formula & symmetry & case & method & mean atomic volume [A^3/atom] & measured \\
\hline
Ag1 Al1 Te2 & P-3m1, #164 & - & PET-OMat-S (machine-learned potential) & 25.5 & Ag1 Al1 Te2 (I-42d): volume = 29.31 Å³/atom (diffraction) \\
Ge1 In3 Sb1 Se7 & P3m1, #156 & under biaxial strain of -0.75% in the (0001) plane & rVV10 & 26.3 & - \\
Cd1 S1 & P63mc, #186 & - & Stillinger-Weber (force field) & 24.8 & Cd1 S1 (F-43m): volume = 24.81 Å³/atom (diffraction) \\
Mg1 O3 Zn2 & P3m1, #156 & - & PBE & 12.3 & - \\
spinel MgRh2O4 & Fd-3m, #227 & -3% [001] uniaxial strain & PBEsol & 11.0 & unstrained MgRh2O4 (Fd-3m): volume = 11.08 Å³/atom (diffraction) \\
wurtzite CdTe & P63mc, #186 & under 1.5 GPa pressure & vdW-DF-cx & 33.2 & CdTe (F-43m) at ambient pressure: volume = 34.01 Å³/atom (diffraction) \\
Ag1 In1 Mn1 Pd1 & F-43m, #216 & - & PBEsol & 16.4 & - \\
Ge1 Mg1 N2 & P21/c, #14 & - & PET-OMAD-S (machine-learned potential) & 12.4 & - \\
Ga1 Mn2 Rh1 & P4/mmm, #123 & - & PET-OMat-S (machine-learned potential) & 14.2 & - \\
Al2 As1 Sb1 & P-4m2, #115 & -2% [100] uniaxial strain & LDA & 25.0 & - \\
F2 H1 K1 & I4/mcm, #140 & -0.75% [100] uniaxial strain & PET-OMat-S+D3(BJ) (machine-learned potential) & 13.6 & unstrained F2 H1 K1 (I4/mcm): volume = 13.68 Å³/atom (diffraction) \\
Ge1 N4 Si2 & P1, #1 & - & GFN1-xTB (tight binding) & 11.9 & - \\
ZB InP & - & - & GFN1-xTB (tight binding) & 26.7 & volume = 25.41 Å³/atom (diffraction) \\
Al1 B3 N2 P2 & R3m, #160 & - & PBEsol & 9.9 & - \\
4H-Au & P63/mmc & started as P63/mmc & PET-MAD-S 1.6 (machine-learned potential) & 17.8 & Au (Fm-3m): volume = 16.96 Å³/atom (diffraction) \\
Cd2 Mg1 Se3 & Immm, #71 & - & PBEsol & 21.8 & - \\
Ga1 In3 Se4 & I-42m, #121 & - & LDA & 24.8 & - \\
F12 K2 Sn1 W1 & Cmmm, #65 & - & PET-MAD-S 1.6 (machine-learned potential) & 17.3 & - \\
Ge2 S1 Se3 Sn2 & Pm, #6 & under biaxial strain of -1.5% in the (001) plane & rVV10 & 25.6 & - \\
Hg3 Se2 Te3 Zn2 & R3m, #160 & +2.4% [11-20] uniaxial strain & Stillinger-Weber (force field) & 29.3 & - \\
Ge1 Hf1 Si3 Ta1 & Cm, #8 & - & PET-OMat-S (machine-learned potential) & 16.1 & - \\
Cd4 Te5 Zn1 & Imm2, #44 & - & bond-order (force field) & 32.6 & - \\
O8 Si3 Sn1 & R3m, #160 & - & rigid-ion Morse (force field) & 19.6 & - \\
BaBPF10 & P-62m & +1.5% biaxial strain in the (0001) plane & PBE & 15.7 & - \\
Al1 Cu1 & P-6m2, #187 & under biaxial strain of +0.8% in the (0001) plane & PBEsol+D3(BJ)-ATM & 12.9 & unstrained Al1 Cu1 (C2/m): volume = 14.03 Å³/atom (diffraction) \\
Al2PAs & R3m & -1.5% uniaxial strain along [1-100] & PET-OMat-S (machine-learned potential) & 22.0 & - \\
K1 La1 O6 Ru2 & Imm2, #44 & - & r2SCAN & 12.2 & - \\
Al2 As3 Ga1 In1 Sb1 & Cm, #8 & Cm configuration, 54% heteroatomic pairs & PET-MAD-S 1.6 (machine-learned potential) & 25.8 & - \\
B1 Ba1 F2 In1 O3 & P-62c, #190 & - & SevenNet-0 (machine-learned potential) & 14.1 & - \\
Ru & Fm-3m & - & LDA & 13.2 & Ru (P63/mmc): volume = 13.57 Å³/atom (diffraction) \\
Ge2 Ni3 Pd1 Si2 & Pm, #6 & under biaxial strain of -1% in the (001) plane & PET-OMat-S (machine-learned potential) & 13.5 & - \\
Pb3 S2 Se3 Sn2 & R3m, #160 & under biaxial strain of -1.5% in the (001) plane & PBEsol & 26.1 & - \\